DFT results

Q: What does r²SCAN+rVV10 give for the point defect Cr_W (site 2 of 2) in NbW2SnS8 (space group P3m1, trigonal) (1 in 6) (remark: doubtful: the cells may be in different spin or electronic states, so their differences needn't come from the stated change)?
A: The average DOS within approximately ±0.4 eV of the Fermi level is 0.163 states/eV per atom and the net magnetic moment of the simulation cell (spin only) is 2.489 μ_B.

Q: What does GGA-PBEsol give for a Ca2PF(010) slab (space group Pmmn, orthorhombic) (4.2 Å film)?
A: The calculated VBM–CBM gap is 0.54 eV.

Q: What does TASK give for the point defect Te_Cl in Sb4O5Cl2 (space group P2_1/c, monoclinic) (1 in 8)?
A: The net magnetic moment of the simulation cell (spin only) is 1.022 μ_B and the largest atomic spin magnetic moment is 0.358 μ_B.

Measurements on K2BeO2 (P21/c) find a = 7.09 Å (X-ray diffraction, on the paper's own axes).
Q: What does GGA-PBEsol give for K2BeO2 (space group P2_1/c, monoclinic)?
A: The unit-cell edge length a is 7.034 angstrom, the lattice constant b is 5.734 angstrom, the lattice constant c is 10.46 angstrom, the ρ is 2.505 g/cm^3, the average nearest-neighbor distance is 1.970 angstrom and the interaxial angle β in the conventional cell is 131.4 °.